DFT results

Crystal	Space group	Case	Theory	Bulk modulus [GPa]	lab value
PtBi4	P4/nbm	-	PET-OMat-S (machine-learned potential)	65	-
YGaN2	P3m1	-	DFT (PBE)	119	-
Sc5AlN6 (scandium aluminum nitride)	P-6m2, hexagonal	-	PET-OMAD-S (machine-learned potential)	169	-
Al2SeS	P-6m2, hexagonal	in the Ga2SeS lattice	PBE+D3	35	-
CaZrO3 (calcium zirconium oxide)	R-3, rhombohedral	-	MACE-MPA-0+D3(BJ) (machine-learned potential)	121	CaZrO3 (GdFeO3-type perovskite, Pnma): bulk modulus 154 GPa (isothermal, from high-pressure compression)
Mg3Ag2Se4	P-43m	-	PET-OMat-S (machine-learned potential)	47	-
Al2ZrO5 (aluminum zirconium oxide)	Cmcm, orthorhombic	-	MACE-MPA-0 (machine-learned potential)	153	-
fct PtCo	-	-	DFT (PBEsol)	252	-
Ga5ScN6 (gallium scandium nitride)	P3m1, trigonal	-	PET-OMAD-S+D3(BJ) (machine-learned potential)	178	-
AlGa2NP2	P3m1, trigonal	in the In2AlNP2 lattice	MACE-MPA-0 (machine-learned potential)	48	-
L12 Ir3Zr	-	-	PET-OMat-S (machine-learned potential)	261	-
B2 RuAl	Pm-3m, cubic	in the TiRu lattice	PET-MAD-S 1.6 (machine-learned potential)	142	unstrained RuAl (Pm-3m): bulk modulus 208 GPa (polycrystal, experimental column of Table 8)